First-principles data

We ran GGA-PBEsol on the (11-20) surface of CeTiS2 in R-3m (7.5 Å film) and found that its nearest-neighbor distance averaged over all atoms is 2.466 Å, its separation of the film's two opposite outermost atomic planes is 5.827 Å and its shortest interatomic distance is 2.288 Å. When BaSr$_{3}$BiSb in Imm2 is calculated with GGA-PBEsol, the average bond length from Sr to its 5 closest atoms is 3.559 Å. When the (001) surface of InBi in P4/nmm (4.9 Å thick) is calculated with GGA-PBE, the surface formation energy is 0.2 J/m^2. We ran r²SCAN on the (10$\bar{1}$0) surface of MgCd$_{2}$Zn$_{3}$O$_{6}$ in P31m (10.2 Å thick) and found that its calculated E$_{gap}$ is 1.5 eV. Experiment gives undoped SiO2 (quartz, P3121) a band gap of 9.0 eV (approximate). We ran PBE0@PBE on a substitutional germanium impurity at the silicon site (Ge$_{\mathrm{Si}}$) in alpha-cristobalite SiO$_{2}$ (1/8 substitution) and found that its calculated largest eigenvalue gap in the neighborhood of the Fermi level is 7.806 eV and its calculated ε(lowest unoccupied) − ε(highest occupied) is 7.806 eV. We ran PBE+D3(BJ) on In2TeSe in R3m and found that its bulk modulus B$_{0}$ is 25 GPa. When the (10$\bar{1}$0) surface of wurtzite HgS (3.6 Å thick) is calculated with r2SCAN+D4, the electron affinity is 4.4 eV. When the (001) surface of B20 MnSi in P213 (9.0 Å film) is calculated with GGA-PBEsol, the surface formation energy is 2.5 J/m^2. When NaAgCl$_{2}$ in Pmmn is calculated with GGA-PBEsol, the mean atomic volume is 21 Å^3/atom. We ran r²SCAN on a substitutional aluminum impurity at the silicon site (Al$_{\mathrm{Si}}$) (site 3 of 4) in Pt$_{3}$PdSi$_{4}$ in Pm (1/16 substitution) and found that its density of states within about 0.4 eV of the Fermi energy is 0.216 states/eV per atom. We ran GGA-PBEsol on a neutral C-on-N antisite (site 2 of 3) in Nb2Mo2CN3 in P3m1 (32-atom cell) and found that its mean outward displacement of first-shell atoms from the defect site is -0.001 Å and its maximum host-atom displacement is 0.020 Å. We ran revPBE+D3(BJ) on Ca12Bi2PSb3O3 in Fmm2 and found that its mean atomic volume is 25 Å^3/atom. When La$_{2}$Ti$_{2}$O$_{7}$ pyrochlore is calculated with MACE-MPA-0 (machine-learned potential), the heat of formation is -3.5 eV atom⁻¹. As measured, Mo (Im-3m) has a mean surface energy of 1.96 J/m² (at melting point). When the (111) surface of body-centered cubic Mo (6.3 Å thick) is calculated with PET-OMat-S (machine-learned potential), the surface formation energy is 3.0 J/m^2. In the lab, AgCl (Fm-3m) shows an ionisation energy of 7.55 eV (UPS). We ran GGA-PBE on the (001) surface of rocksalt AgCl in Fm$\bar{3}$m (8.2 Å thick) and found that its IP is 5.5 eV. When a neutral silicon vacancy defect (Vac$_{\mathrm{Si}}$) (next to 3 Ge and 1 Si) in GeSi$_{3}$ in R3m (+1% equibiaxial strain in (0001) ∥ cubic {111}, supercell size: 52 atoms, μ at the Si-rich limit) is calculated with GGA-PBE (remark: doubtful: it includes the strain energy of another functional's geometry), the ΔE$_{f}$ is 2.6 eV. When the (11-20) surface of CoCu in P-6m2 (12.3 Å film) is calculated with PET-OMat-S (machine-learned potential), the surface formation energy is 2.0 J/m^2. We ran revPBE on the (11-20) surface of layered LiMoO2 in R-3m (6.9 Å film) (remark: doubtful) and found that its density of states within about 0.2 eV of the Fermi energy is 0.156 states/eV per atom. Experiment gives Au (Fm-3m) a mean surface energy of 1.41 J/m² (near melting point). When the (111) surface of Au in Fm-3m (9.5 Å film) is calculated with PET-MAD-S 1.6 (machine-learned potential), the surface formation energy is 0.8 J/m^2. When a neutral magnesium vacancy defect (Vac$_{\mathrm{Mg}}$) in MgCdZn$_{2}$O$_{4}$ in P3m1 (32 atoms/cell) is calculated with GGA-PBE (remark: doubtful: the moment doesn't fit the electron count, so bands are partly filled on this k-mesh), the total spin magnetic moment of the cell is 1.75 Bohr magnetons and the maximum atom-resolved spin moment is 0.208 Bohr magnetons. We ran GGA-PBEsol on the (11$\bar{2}$0) surface of In$_{3}$AsSb$_{2}$ in P$\bar{3}$m1 (4.1 Å thick) and found that its E$_{vac}$ − E$_{F}$ is 4.3 eV. When a 2D slab of Al$_{3}$GaTe$_{2}$Se$_{2}$ is calculated with GGA-PBEsol (remark: doubtful), the IP is 5.2 eV. We ran GGA-PBEsol on a sheet of HfNCl and found that its calculated largest eigenvalue gap in the neighborhood of the Fermi level is 2.283 eV and its calculated ε(lowest unoccupied) − ε(highest occupied) is 2.283 eV. When the (010) surface of Ga$_{2}$AlAs$_{2}$Sb in Cm (8.4 Å thick) is calculated with HSE06@PBE, the calculated E$_{gap}$ is 1.6 eV. We ran PBE+D3(BJ) on a 2D slab of VCl$_{3}$ in R$\bar{3}$ (2-layer) and found that its E$_{vac}$ − E$_{F}$ is 5.9 eV. We ran r²SCAN on the (010) surface of W$_{3}$Mo$_{2}$ in Fmmm (6.7 Å thick) and found that its nearest-neighbor distance averaged over all atoms is 2.678 Å, its separation of the film's two opposite outermost atomic planes is 4.338 Å and its shortest interatomic distance is 2.672 Å. In the lab, Sb (R-3m) shows a volume of 29.96 Å³/atom (4 K, diffraction). When rhombohedral Sb is calculated with PET-OMat-S (machine-learned potential), the mean atomic volume is 32 Å^3/atom. We ran GGA-PBEsol on aluminum indium gallium antimonide (AlInGa₂Sb₄) in P4̄2m, tetragonal and found that its polycrystalline P-wave velocity is 3.967 km/s, its transverse acoustic velocity v$_{T}$ in polycrystalline form is 2.211 km/s and its Debye characteristic temperature from elastic data is 235.4 K. We ran GGA-PBE on TiS2 in P-3m1 and found that its density of states within about 0.4 eV of the Fermi energy is 0.216 states/eV per atom. Measurements on undoped Ag5PS4Cl2 (Amm2) find an optical gap of 2.71 eV (at room temperature, by diffuse reflectance). When a substitutional silicon impurity at the phosphorus site (Si$_{\mathrm{P}}$) in Ag$_{5}$PS$_{4}$Cl$_{2}$ in Amm2 (1/4 substitution) is calculated with vdW-DF-C09, the calculated largest eigenvalue gap in the neighborhood of the Fermi level is 1.526 eV and the calculated ε(lowest unoccupied) − ε(highest occupied) is 0.000 eV. When a neutral gallium vacancy defect (Vac$_{\mathrm{Ga}}$) in InGaO$_{3}$ in R3c (40 atoms/cell) is calculated with r²SCAN, the total spin magnetic moment of the cell is 3 Bohr magnetons and the maximum atom-resolved spin moment is 0.522 Bohr magnetons. When CuAu-ordered Ga$_{2}$PAs in P$\bar{4}$m2 is calculated with r²SCAN, the mean atomic volume is 21 Å^3/atom.